Ba₂GeSiTe₆ (P1)
functional: PET-OMAD-S (machine-learned potential)
V/N: 35 Å^3/atom

GaRhZn₂ (P2₁/m)
functional: PBEsol
V/N: 14 Å^3/atom

AlInO₂Sr₆ (Fm-3m)
functional: vdW-DF-cx
V/N: 27 Å^3/atom

Al₃Co (P-3m1)
functional: PBEsol
V/N: 14 Å^3/atom

Ca₃Ge₆Ni₂PdPt₃ (F222)
functional: PBEsol
V/N: 18 Å^3/atom

Mg₂SSe₃Te₄Zn₆ (Fmm2)
functional: r²SCAN
V/N: 26 Å^3/atom

Mg₂O₄Zr (C2/m)
functional: HSE06
V/N: 13 Å^3/atom

Ba₃Pb₂Sn₂Zn₂ (Cm)
functional: PET-OMAD-S (machine-learned potential)
V/N: 33 Å^3/atom

IrNiPd₄ (Amm2)
functional: PET-OMat-S (machine-learned potential)
V/N: 15 Å^3/atom

Rb2CdPb (Cmcm)
functional: PET-OMat-S (machine-learned potential)
V/N: 45 Å^3/atom

FeKMo₂O₈ (P-3m1)
functional: PET-OMat-S (machine-learned potential)
V/N: 17 Å^3/atom

SrCa3Ag8Al8 (I4mm)
functional: HSE06
V/N: 21 Å^3/atom

Pb₃Se₄ (C2/m)
functional: rVV10
V/N: 31 Å^3/atom

BaCu₄Pb₃Te₈ (I4mm)
functional: MACE-MPA-0 (machine-learned potential)
V/N: 31 Å^3/atom

Al₂CuLiSe₄ (I-42m)
functional: PBEsol
V/N: 22 Å^3/atom

Mg₂Pd₃Pt₉Sc₂ (I4/mmm)
functional: HSEsol
V/N: 15 Å^3/atom

wurtzite MnTe (P6₃mc)
functional: SevenNet-l3i5 (machine-learned potential)
remark: not the ground state
V/N: 33 Å^3/atom
measured: MnTe (P63/mmc): volume 25.70 Å³/atom (300 K, diffraction)

CdSe₃Sn₂ (I4/mmm)
functional: rev-vdW-DF2
V/N: 26 Å^3/atom

Br₂Cs₂F₄Pt (I4/mmm)
functional: N12
V/N: 25 Å^3/atom

Be3ZnTeS3 (R3m)
functional: r²SCAN
V/N: 18 Å^3/atom

Ni18Al4GaSi (I4/mmm)
functional: PBEsol
V/N: 11 Å^3/atom

Ni₄Zn (R-3m)
functional: MACE-MPA-0 (machine-learned potential)
V/N: 11 Å^3/atom

CdK₂P₂Rb₂ (R3m)
functional: PET-OMat-S (machine-learned potential)
V/N: 39 Å^3/atom

MgNiTb (Cmcm)
functional: PBEsol
V/N: 20 Å^3/atom

AlGeNi₂Si₂ (P2₁)
functional: SevenNet-l3i5 (machine-learned potential)
V/N: 14 Å^3/atom

Zr3Pd4Sb4 (I-42m)
functional: PET-MAD-S 1.6 (machine-learned potential)
V/N: 23 Å^3/atom

Hf₄IrRu₃ (I4/mmm)
functional: PBEsol
V/N: 17 Å^3/atom

HfMg₃Pd₄ (P4/mmm)
functional: PBEsol
V/N: 16 Å^3/atom

ScFeSi (I4/mmm)
functional: MACE-MPA-0 (machine-learned potential)
V/N: 16 Å^3/atom

Hf₂RhRu (Fm-3m)
functional: r2SCAN+rVV10+SOC
V/N: 17 Å^3/atom

Ag₃Mg₄Pd₂ (P-3m1)
functional: EAM (force field)
V/N: 19 Å^3/atom

AsFe₄La₂N₂P (Amm2)
functional: r²SCAN
V/N: 15 Å^3/atom